First-principles data

When cubic ordered PbHf0.5Ti0.5O3 (Fm-3m, cubic) ((001) in-plane biaxial strain of +2.25%) is calculated with DFT (r2SCAN), the V/N is 13.4 A^3/atom.
When rhombohedral NbCrCN (R3m, rhombohedral) is calculated with PET-OMat-S (machine-learned potential), the shear modulus (VRH average) is 70.40 GPa, the VRH Young's modulus is 193.5 GPa, the elastic stiffness constant C11 is 460.6 GPa, the elastic stiffness constant C12 is 188.1 GPa, the elastic stiffness constant C13 is 166.2 GPa and the elastic stiffness constant C33 is 363.4 GPa.
We ran DFT-PBEsol on monoclinic ordered CuInS1.5Se0.5 (C2, monoclinic) ((001) in-plane biaxial strain of -0.5%) and found that its V/N is 21.5 A^3/atom.
In experiments on ZrBaS3 (perovskite, Pnma), the band gap is 1.73 eV (direct, UV-Vis and photoluminescence). When hexagonal ZrBaS3 (P6_3/mmc, hexagonal) is calculated with HSE03, the calculated smallest valence-to-conduction band gap at the same k-point is 0.264 eV.
We ran PET-OMat-S (machine-learned potential) on monoclinic NiPtCo2Fe4 (C2/m, monoclinic) ((001) in-plane biaxial strain of +1%) and found that its V/N is 12.2 A^3/atom.
We ran PET-MAD-S 1.6 (machine-learned potential) on orthorhombic ordered Ga0.6Al0.4Sb (Imm2, orthorhombic) and found that its enthalpy of formation is -0.24 eV per atom.
We ran PET-OMAD-S+D3(BJ) (machine-learned potential) on monoclinic ordered Cd0.75Zn0.25Se (Pc, monoclinic) and found that its incompressibility is 58 GPa.
We ran MACE-MPA-0 (machine-learned potential) on orthorhombic PbAu4SiSb4 (Amm2, orthorhombic) and found that its enthalpy of formation is 0.10 eV per atom.
When trigonal SnGe2Te3 (P-3m1, trigonal) (uniaxial strain ∥ [11-20]: +1.5%) is calculated with DFT-PBEsol, the average Poisson strain is -0.393 %.
We ran DFT-PBEsol on rhombohedral HfSnGe2 (R3m, rhombohedral) and found that its mass per unit volume is 8.199 g/cm³, its average nearest-neighbor distance ⟨dNN⟩ is 2.640 Å, its length of lattice vector a is 3.814 Å, its lattice constant c is 42.67 Å and its mean distance d_avg of the 4 nearest atoms from the Hf site is 2.711 Å.
When orthorhombic Te2MoO9 (Cmmm, orthorhombic) (at a pressure of 9 GPa) is calculated with DFT (r2SCAN), the calculated smallest valence-to-conduction band gap at the same k-point is 2.459 eV.
When monoclinic Ta2O5 (Cm, monoclinic) (+1.5% [001]/[010] shear strain) is calculated with LAK, the electron effective mass m* is 2.62 m_0.
When monoclinic FeLi5Si2O8 (C2, monoclinic) is calculated with PBE+U, the magnetic moment per atom is 0.31 μB/atom.
When monoclinic ordered W0.25Mo0.75S2 (Cm, monoclinic) is calculated with GW (G₀W₀@PBE) (remark: doubtful: the k-points may have missed a band edge, or a crossing of bands), the calculated E_gap is 1.28 eV.
Measurements on NiFe (P4/mmm) at ambient pressure find a volume of 11.49 Å³/atom (diffraction). We ran DFT (r2SCAN) on L10 NiFe (P4/mmm) (at 9 GPa) and found that its V/N is 10.7 A^3/atom.
We ran PET-OMAD-S (machine-learned potential) on ZrSi6C5Ge2 (R3m) and found that its enthalpy of formation is 0.11 eV per atom.
We ran PBE+D3(BJ) on orthorhombic MoAsI (Pnma, orthorhombic) and found that its V/N is 22.3 A^3/atom.
We ran PBE+D3(BJ) on trigonal BiSbS2 (P3m1, trigonal) (+3.6% biaxial strain in (0001), no Poisson relaxation) and found that its total energy per atom referenced to zero strain is 23.65 meV/atom and its direction-averaged in-plane stress σip (positive for tension) is 3.859 GPa.
When Pd3In (I4/mmm) is measured, the formation enthalpy is -212.6 kJ/mol (powder, 320 K, liquid-tin solution calorimetry). When Pd3In (Pm-3m) is calculated with PET-OMAD-S (machine-learned potential), the enthalpy of formation is -0.45 eV per atom.
We ran DFT-PBE on C54 TiSi2 (at a pressure of 16 GPa) and found that its density of states within about 0.2 eV of the Fermi energy is 0.340 states/eV per atom.
We ran PET-OMat-S (machine-learned potential) on In6GaP5As2 (I4mm) and found that its V/N is 22.0 A^3/atom.
When a free-standing 2D crystal of CrBr3 is calculated with DFT-PBE, the length of lattice vector a is 6.436 Å, the average nearest-neighbor distance ⟨dNN⟩ is 2.519 Å and the distance between the outermost atomic planes is 2.876 Å.
When monoclinic Al8Fe3KO17 (Cm, monoclinic) is calculated with PBE+U, the length of lattice vector a is 9.958 Å, the unit-cell edge length b is 5.745 Å, the lattice constant c is 12.12 Å and the cell angle beta (conventional cell) is 105.8 °.
We ran EAM (force field) on monoclinic PtCoTi2Zr2 (C2/m, monoclinic) (remark: without LO-TO splitting) and found that its highest phonon wavenumber at q = 0 (without LO–TO splitting) is 384 cm-1.